| Formula | Symmetry | Method | Remark | Result | experimental value |
|---|---|---|---|---|---|
| Li3As | P63/mmc | PBEsol+D3 | - | average volume per atom 15.2 Å³ per atom | volume = 16.27 Å³/atom (diffraction) |
| HfV3Si2C2 | P3m1 | PET-OMat-S (machine-learned potential) | without LO-TO splitting | ω_max(Γ) 646 cm⁻¹ | - |